formula & space group & system & method & result & expt. \\
\hline
TaNb$_2$Sn & Ama2, No. 40 & spin-orbit: if heavy & Eliashberg theory (on r2SCAN's linear response, with PBEsol's spin-orbit correction) & superconducting critical temperature T$_c$ from the isotropic Eliashberg equations 16.2 K; anisotropic Migdal–Eliashberg critical temperature T$_c$ (r²SCAN, SOC-corrected where applicable) 17.2 K; electron-phonon coupling strength 1.54; Allen-Dynes logarithmic average frequency ω$_{ln}$ (r2SCAN, any SOC correction included) 12.0 meV; γ (r2SCAN, with SOC correction if any) 27.99 mJ/(mol K²); defect-free London length λ$_L$ calculated with r2SCAN, including the spin-orbit correction if any 97 nm & TaNb2Sn (Pm-3n): superconducting temperature 16.4 K \\
Ge(SO$_4$)$_2$ & C2/c, No. 15 & - & r2SCAN+rVV10 & net magnetization 0.00 μB per atom & - \\
PbGeTe$_2$ & R3m, No. 160 & - & r2SCAN+rVV10 & crystallographic density D$_x$ 7.26 g/cm³; decomposition energy ΔE$_d$ (compound minus competing phases) 44 meV atom⁻¹; cohesive energy 3.28 eV per atom & - \\
LiAgCdSnSe$_4$ & I$\bar{4}$, No. 82 & - & HSE06 hybrid DFT & calculated VBM–CBM gap 1.60 eV & - \\
In$_2$Te$_3$Se$_2$ & C2/m, No. 12 & - & G0W0 with spin-orbit coupling & calculated VBM–CBM gap 1.18 eV & - \\
SnSb & R-3m & - & r2SCAN meta-GGA & V/N 29.1 Å³/atom & SnSb (Fm-3m): volume 28.79 Å³/atom (diffraction) \\
Y$_3$CuSnS$_7$ & P6$_3$, No. 173 & - & r2SCAN meta-GGA & enthalpy of formation -1.67 eV per atom & - \\
Ba$_3$Y$_4$O$_9$ & P6$_3$22, No. 182 & - & r2SCAN meta-GGA & calculated VBM–CBM gap 4.18 eV & Ba3Y4O9 (R3): band gap 5.59 eV (powder, diffuse reflectance) \\
LiCdAl3P4 & P-4m2 & - & HSE06 hybrid DFT & calculated VBM–CBM gap 1.80 eV & - \\
As$_2$Te$_3$ & P2$_1$/c, No. 14 & - & r2SCAN+rVV10 & crystallographic density D$_x$ 5.60 g/cm³; decomposition energy ΔE$_d$ (compound minus competing phases) 35 meV atom⁻¹; cohesive energy 2.70 eV per atom & density 6.1 g/cm³; As2Te3 (C2/m): cohesive energy 2.64 eV per atom (heats of formation) \\
CuPS & P61 & - & r2SCAN+rVV10 & enthalpy of formation -0.27 eV per atom & - \\
LaMg5Sb9Se9S11 & Cm & (001) surface & r2SCAN meta-GGA & surface formation energy 0.07 J m⁻² & - \\